Simulation summary

| Compound | Space group | System | Method | Remark | Result | experiment |
|---|---|---|---|---|---|---|
| wurtzite BeO | P63mc | - | r2SCANh | - | isotropic shear modulus 170 GPa; polycrystalline elastic modulus E 409 GPa; aggregate Poisson's ratio 0.204; elastic stiffness c11 471 GPa; elastic stiffness c12 129 GPa; elastic stiffness c13 90.3 GPa | shear modulus 145 GPa (ceramic, Thermalox grade, sample density 2.84 g/cm3), Young's modulus 300 GPa (ceramic), Poisson's ratio 0.26 (ceramic, 99.5% BeO), C11 470 GPa (bromellite, 298 K), C12 126.5 GPa (single crystal, 300 K), C13 88.48 GPa (hexagonal, single crystal, 298 K) |
| rock-salt VO | Fm-3m | - | SCAN | in its own antiferromagnetic order | net magnetization 0.00 μB per atom | - |
| CNb2Sn MAX phase | - | - | r2SCAN | - | lattice constant a 3.270 Å; lattice constant c 13.770 Å | a = 3.247, c = 13.771 Å (293 K, powder X-ray diffraction) |
| cobalt tin sulfide (Co3Sn2S2) | #166 | - | PBE+D3 | - | longitudinal wave velocity vl 5.24 km/s; vT 2.98 km/s; TD 398 K | - |
| olivine-type GeMg2Se4 | - | - | rVV10 | - | theoretical band-gap energy 1.13 eV | band gap 2.02 eV (orthorhombic, single crystal) |
| chalcopyrite As2CdSn | #122 | HSE06-optimized structure | r2SCAN with spin-orbit coupling | - | theoretical band-gap energy 0.00 eV | band gap 0.26 eV (chalcopyrite, 298 K) |
| LiBa4Ta3O12 | P63mc | - | r2SCAN0 | - | theoretical band-gap energy 5.85 eV | - |
| bcc Na | - | - | OFR2 | - | atomic volume 35.6 A^3/atom | volume 37.71 Å³/atom (5 K, diffraction) |
| Co-Mn-Sn compound Co2MnSn | #225 | - | LDA | - | lattice constant a 5.836 Å | a = 5.999 Å (L2_1 Heusler) |
| TiP-type CMo | - | - | optB88-vdW | - | lattice constant a 3.023 Å; lattice constant c 10.694 Å | a = 2.932, c = 10.97 Å (γ', TiP type, probably stabilised by oxygen or other impurities) |
| anatase (O2Ti) | - | - | revPBE+D3 | the highest polar mode's | TO(Γ) frequency 421 cm⁻¹ | - |
| rubidium copper zirconium selenide (RbCuZrSe3) | #63 | - | rVV10 | - | E_form -1.11 eV atom⁻¹ | - |
| cubic Laves phase HoPt2 | - | - | AM05 | - | lattice constant a 7.555 Å | a = 7.591 Å (diffraction) |
| In4Se3 | Pnnm | - | optB88-vdW | - | atomic volume 28.8 A^3/atom | - |
| CuLaOS | #129 | structure from r2SCAN relaxation | DD-r2SCANH with spin-orbit coupling | - | theoretical band-gap energy 3.08 eV | band gap 3.1 eV (298 K) |
| hexagonal LaBr3 | P63/m | - | r2SCAN | - | atomisation energy per atom 4.28 eV atom⁻¹ | cohesive energy 4.32 eV per atom (heats of formation) |